First-principles data

Within DFT-r2SCAN, the (110) surface of TiAl2Ge (I4/mmm) is found to have a workfunction of 4.04 eV.
the Ir2Te3Se3(102) surface (P2_1) was studied in r²SCAN+rVV10, where its workfunction equals 5.03 eV.
the AlMn2O6(110) surface (P4_2/mnm) was studied in DFT-r2SCAN, where its workfunction equals 7.20 eV.
The (100) surface of MgCuZn (Imma) was studied in DFT-r2SCAN, where its workfunction equals 4.09 eV.
the RhCu2SiTe4(001) surface (I-42m) was studied in DFT-r2SCAN, where its workfunction equals 4.69 eV.
Measurements on TaB (Cmcm) find a work function of 2.9 eV. Within DFT-r2SCAN, the TaB(111) surface (Pnma) is found to have a workfunction of 4.82 eV.
the AlZr3Ge2Si3(111) surface (Cmcm) was studied in DFT-r2SCAN, where its workfunction equals 4.01 eV.
Within DFT-r2SCAN, the Ti3C2Sb(0001) surface (P6_3/mmc) is found to have a workfunction of 5.22 eV.
the W2TiHfC4(10-10) surface (P-3m1) was studied in DFT-r2SCAN, where its workfunction equals 4.03 eV.
the Ta2Hf3Si3B(0001) surface (P6_3/mcm) was studied in DFT-r2SCAN, where its workfunction equals 3.76 eV.
Within DFT-r2SCAN, the Bi2Sc4O(001) surface (I4/mmm) is found to have a workfunction of 2.89 eV.
the IrRuVMg(110) surface (F-43m) was studied in DFT-r2SCAN, where its workfunction equals 4.41 eV.
the WHfN2(10-11) surface (P6_3/mmc) was studied in DFT-r2SCAN, where its workfunction equals 3.25 eV.
the Pd2MnBa2(0001) surface (P-3m1) was studied in r²SCAN+rVV10, where its workfunction equals 2.59 eV.
The (103) surface of Ti2Co (I4/mmm) was studied in DFT-r2SCAN, where its workfunction equals 4.12 eV.
the AlCuPt2(213) surface (I4/mmm) was studied in r²SCAN+rVV10, where its workfunction equals 4.92 eV.
the D03 Fe3Ge(110) surface was studied in DFT-r2SCAN, where its workfunction equals 4.62 eV.
Within DFT-r2SCAN, the NiS(111) surface (P4_2/m) (without spin polarization) is found to have a workfunction of 5.05 eV.
Measurements on the (111) surface of LaB6 (Pm-3m) find a work function of 2.8 eV (single crystal, (111) face, 300 K, field-emission retarding potential). the LaB6(111) surface (Pm-3m) was studied in DFT-r2SCAN, where its workfunction equals 3.81 eV.
Within DFT-r2SCAN, the Ni6CoN(3-2-12) surface (R-3) is found to have a workfunction of 4.78 eV.
the GaZnRh2(210) surface (Fm-3m) was studied in DFT-r2SCAN, where its workfunction equals 4.37 eV.
Within DFT-r2SCAN, the FeSr2O4(001) surface (I4/mmm) is found to have a workfunction of 2.54 eV.
Within DFT-r2SCAN, the Pd2RhCa3Sr3(10-10) surface (P-62m) is found to have a workfunction of 2.45 eV.
Within DFT-r2SCAN, the In2Ru3Zr2(001) surface (I4/mmm) is found to have a workfunction of 3.47 eV.
Within DFT-r2SCAN, the Zr2O(0001) surface (P-3m1) is found to have a workfunction of 4.01 eV.
Within DFT-PBEsol, the (110) surface of NbMo2O3 (P4/mmm) is found to have a workfunction of 3.08 eV.
Within DFT-r2SCAN, the NiVB3(112) surface (Pmma) (without spin polarization) is found to have a workfunction of 4.89 eV.
the HfGe2(021) surface (Cmcm) was studied in DFT-r2SCAN, where its workfunction equals 4.64 eV.
Within DFT-r2SCAN, the (10-2) surface of FeCoSi2 (P21) is found to have a workfunction of 4.74 eV.
the NbRuO4(10-3) surface (P2_1/c) was studied in DFT-r2SCAN, where its workfunction equals 5.13 eV.
Within DFT-r2SCAN, the (001) surface of Sc2Ti3Ge4 (Pnma) is found to have a workfunction of 4.03 eV.
Within DFT-r2SCAN, the Os4Ta3Li(102) surface (I4/mmm) is found to have a workfunction of 4.24 eV.